formula & symmetry & system & method & remark & average volume per atom [Å3/atom] & observed \\
\hline
Hf2CS & R-3m & - & PET-MAD-S 1.6 (machine-learned potential) & - & 15.0 & - \\
CdI2-type SiS2 & P-3m1 & - & PET-OMAD-S+D3(BJ) (machine-learned potential) & - & 16.7 & SiS2 (I-42d): volume 21.34 Å³/atom (diffraction) \\
cubic Li3PO4 & #215 & - & DFT (PBEsol) & - & 15.4 & Li3PO4 (Pnma): volume 9.85 Å³/atom (diffraction) \\
PbMgSnS3 & P3m1 & - & MACE-MPA-0 (machine-learned potential) & - & 23.4 & - \\
double perovskite Sr2AlTaO6 & - & - & r2SCAN+rVV10 & - & 11.7 & - \\
monoclinic Au4Ag intermetallic & #12 & - & r2SCAN+rVV10+SOC & - & 17.0 & - \\
cubic YNi intermetallic & #221 & - & HSE06 hybrid DFT & - & 19.2 & YNi (Pnma): volume 20.34 Å³/atom (diffraction) \\
rhombohedral Ge2Si2C & #160 & (0001) plane strained biaxially by +2.4% & HSE06 hybrid DFT & - & 17.5 & - \\
tetragonal Pd2PtAu intermetallic & #123 & - & r2SCAN meta-GGA & - & 15.7 & - \\
CuRh3 & I4/mmm & - & HISS & - & 13.0 & - \\
ZrIr2Fe & P4/mmm & - & r2SCAN meta-GGA & doubtful: it relaxed to a cell whose proportions differ from the given one's by over 8% & 15.5 & - \\
monoclinic iron bismuth oxide (Fe2Bi2O7) & #12 & - & r2SCAN meta-GGA & doubtful & 15.1 & - \\